First-principles data

GGA-PBEsol gives TaNbW2O8 in Cmm2, no. 35 ((010) biaxial strain, ε∥ = +2%, ε⊥ = 0) (remark: doubtful: the cells may differ in a second way, such as a distortion that only some of them made, so their differences needn't come from the stated change) a density of states within about 0.4 eV of the Fermi level of 0.372 states/eV per atom, an energy relative to the unstrained cell of 26.61 meV/atom and a mean in-plane stress, positive in tension of 11.63 GPa.

GGA-PBEsol predicts that B2 RhAl in Pm-3m, no. 221 (remark: without LO-TO splitting) has a top optical phonon of 285 cm⁻¹.

GGA-PBE gives PtIn2 in I4/mcm an energy of formation of -0.39 eV per atom.

GGA-PBE predicts that TbMn9Si4 in I4/mcm, no. 140 has a volume of 12.7 Å³ per atom.

rVV10 gives W2Re2SSe7 in Pm, no. 6 (+3.6% strain applied along the [100] axis) a volume of 21.3 Å³ per atom.

GGA-PBEsol predicts that PdPtTe2 in Pmmm, no. 47 (+3% axial strain along [001] at fixed cross-section) has a calculated band gap of 0.00 eV.

GGA-PBE predicts that YGaN2 in I41/amd, no. 141 has a calculated smallest direct gap of 1.661 eV.

rev-vdW-DF2 gives Sc2Ge2Te5 in P-3m1, no. 164 (biaxially strained by -0.8% in the (10-10) plane) a lattice constant c of 16.92 Å, a density of 5.713 g/cm³, a mean distance to the nearest neighbour of 2.908 Å, a shortest distance from Ge to its first shell of neighbours of 2.954 Å, a longest distance from Ge to its first shell of neighbours of 2.989 Å and a strain normal to the (10-10) plane of 0.427 %.

PET-OMAD-S (machine-learned potential) predicts that B1 InN has a volume of 12.6 Å³ per atom. Experiment gives InN (P63mc) a volume of 15.39 Å³/atom (diffraction).

GGA-PBEsol predicts that Cu2FeSiTe4 in Fmm2 (+1.6% biaxial strain in the (001) plane) has a volume of 25.7 Å³ per atom.

r²SCAN gives Mg4TiSnO8 in F-43m, no. 216 (+4.5% shear, axes [110] and [001]) a mean distance to the nearest neighbour of 1.944 Å, a shortest distance from Mg to its first shell of neighbours of 2.041 Å and a longest distance from Mg to its first shell of neighbours of 2.116 Å.

GGA-PBE gives TeMoO6 in Cmmm a volume of 15.0 Å³ per atom.

GGA-PBEsol predicts that GaBP2 in Ima2 has a lowest optical phonon at the zone centre (negative if imaginary) of 85.40 cm⁻¹.

GGA-PBE predicts that PdAl2 in Fm-3m, no. 225 has an elastic Debye temperature of 331.8 K.

GGA-PBE predicts that LaPb2TaO6 in Pmm2, no. 25 has a volume of 18.1 Å³ per atom.

rSCAN gives SnGe15 in P3m1, no. 156 (remark: doubtful: it includes the strain energy of another functional's geometry) an energy of formation of 0.04 eV per atom.

r²SCAN predicts that Si2GeSn in P3m1, no. 156 (at 4 GPa) has a volume of 23.0 Å³ per atom.

GGA-PBEsol gives VSeTe in P-6m2 (on the lattice of MoSeTe) a density of states within about 0.2 eV of the Fermi level of 0.605 states/eV per atom, a spin polarisation near the Fermi level of -28.82 % and a largest spin moment on one atom of 1.049 μB.

PET-OMat-S (machine-learned potential) gives NaGaTe2 in I-42d, no. 122 (remark: doubtful: it relaxed to a cell whose proportions differ from the given one's by over 8%) a volume of 35.3 Å³ per atom.

GGA-PBEsol gives BaSrTi2O6 in Fm-3m (+1% biaxial strain in the (001) plane) a volume of 12.4 Å³ per atom.

PET-OMAD-S (machine-learned potential) predicts that ScAgS2 in R3m, no. 160 (+1.5% shear, axes [0001] and [11-20]) has an energy relative to the unstrained cell of 0.257 meV/atom and a shear stress of 0.260 GPa.

GGA-PBE gives SnSi3 in C2/m, no. 12 a calculated smallest direct gap of 0.551 eV.

Stillinger-Weber (force field) predicts that Hg2SeTe in R3m, no. 160 has a lowest optical phonon at the zone centre (negative if imaginary) of 41.24 cm⁻¹.

HSE06@PBE predicts that Mg4SSe3 in Pm, no. 6 (-3.6% strain applied along the [001] axis) has a calculated band gap of 3.64 eV.

HSE06@PBE predicts that chloromagnesite (MgCl2) ((0001) biaxial strain, ε∥ = +3%, ε⊥ = 0) has a calculated smallest direct gap of 6.581 eV. Experimentally, unstrained MgCl2 (R-3m) has a band gap of 9.2 eV.

LDA gives In3GaSe4 in P3m1, no. 156 ((0001) biaxial strain, ε∥ = +1%, ε⊥ = 0) (remark: doubtful: the gap is so narrow that the bands may be crossed or inverted) a calculated band gap of 0.04 eV.

GGA-PBEsol gives PbSi4C5 in I-4, no. 82 a volume of 11.6 Å³ per atom.

PBE+D3(BJ) predicts that MoSTe in P3m1, no. 156 (biaxially strained by +1% in the (0001) plane) has a density of states within about 0.4 eV of the Fermi level of 0.110 states/eV per atom, an energy relative to the unstrained cell of 2.403 meV/atom and a mean in-plane stress, positive in tension of 2.030 GPa.

HSEsol gives HfGe3O8 in C2/m a calculated band gap of 3.31 eV.

PBE+D3 gives Cs2LiBiBr6 in Fm-3m (remark: doubtful) a hole mass (harmonic mean over directions) of 1.170 m_e.

PET-OMat-S (machine-learned potential) predicts that BiCoS3 in P4mm, no. 99 (+2% strain applied along the [001] axis) (remark: doubtful: it relaxed to a cell whose proportions differ from the given one's by over 8%) has a volume of 20.5 Å³ per atom.

HSE predicts that Ba3SrMn4O12 in P-3m1, no. 164 (remark: not the ground state) has a calculated band gap of 2.19 eV.